Simulation summary

- TiAuGa [No. 194]: r²SCAN volume 16.4 Å³ per atom
- KMn2VS4 [No. 3]: r2SCAN+rVV10 largest atomic moment 3.94 μB, magnetisation 0.00 T, lead of parallel spins over the best other order -13 meV per magnetic atom
- Sc3SeBr7 [No. 156]: HSE calculated band gap 3.44 eV
- KYSn [P4/nmm]: r²SCAN energy of formation -0.52 eV per atom
- LaPb2 [No. 141]: r²SCAN density 9.83 g/cm³, energy above competing phases 1 meV/atom, cohesive energy 3.84 eV/atom, states at Fermi level 0.60 per eV per atom
- KLaCo2O6 [No. 15]: r²SCAN net moment 0.00 μB per atom
- NbSBr [No. 160]: r2SCAN+rVV10 density 5.08 g/cm³, cohesive energy 5.03 eV/atom
- MgAgP [No. 216]: r²SCAN net moment 0.00 μB per atom
- FeB2O4 [P-1]: r2SCAN+U net moment 0.00 μB per atom
- InSbO4 [No. 113]: r2SCANh net moment 0.00 μB per atom
- Tl2Sr2CoO7 [No. 113]: r²SCAN volume 16.9 Å³ per atom
- Sc3P2 [No. 62]: r²SCAN net moment 0.00 μB per atom
- Mn2Co2Zn [No. 92]: r²SCAN net moment 2.11 μB per atom
- ZrI2Cl2 [No. 65]: GGA-PBE volume 40.0 Å³ per atom
- MnPtF6 [No. 225]: r2SCAN+U density 4.71 g/cm³ [expt.: MnPtF6 (LiSbF6 type, R-3): density = 5.64 g/cm³ (powder)]
- K2Co2HCl5 [Pmm2]: r2SCAN+U+rVV10 density 3.03 g/cm³, energy above competing phases 97 meV/atom
- CaY2I6 [No. 149]: r2SCAN+rVV10 energy of formation -1.53 eV per atom
- LaNi2Sn2 [P21/m]: GGA-PBE shear modulus 26.6 GPa, Young's modulus 73 GPa
- NiBr2 [No. 141]: r2SCAN+rVV10 largest atomic moment 1.45 μB, magnetisation 0.00 T, lead of parallel spins over the best other order -181 meV per magnetic atom [expt.: NiBr2 (R-3m): ordered moment = 2 μB (for Ni)]
- NaMnCrF6 [No. 146]: GGA-PBE density 3.27 g/cm³, energy above competing phases 28 meV/atom, cohesive energy 4.37 eV/atom [expt.: NaMnCrF6 (P321): density = 3.52 g/cm³ (single crystal)]
- Na2NiO2 [Cmc21], no spin: r2SCAN+rVV10 volume 11.5 Å³ per atom [expt.: Na2NiO2 (Cmc21): volume = 11.84 Å³/atom (diffraction)]
- BeCrO4 [No. 9]: r2SCAN+U volume 15.2 Å³ per atom
- TlCr2V3S8 [Cm]: r²SCAN energy of formation -1.10 eV per atom
- LiAlVO3 [C2/m]: r²SCAN volume 8.9 Å³ per atom
- BaMnCuAs2 [No. 131]: r²SCAN energy of formation -0.80 eV per atom
- N2S6O4 [No. 1]: PBE+D3 density 2.12 g/cm³
- KNpO4 [No. 107]: r²SCAN volume 19.7 Å³ per atom
- VSiB [No. 63]: GGA-PBE density 4.92 g/cm³, cohesive energy 5.98 eV/atom, states at Fermi level 0.22 per eV per atom
- Tb2Pt2Sn [No. 127]: GGA-PBE (remark: 4f levels left out) calculated band gap 0.00 eV
- Th2Ni2I [No. 194]: PBEsol, Reuss's bound at 300 K Reuss bulk modulus at 300 K by PBEsol 62 GPa
- K3Mn2AuO4 [No. 123], double counting: following, kelvin: 600: PBEsol+DMFT at 600 K magnetic ions' share of the states at the poorer edge of that gap 0.0 %
- CuAlTe2 [No. 33]: r²SCAN net moment 0.00 μB per atom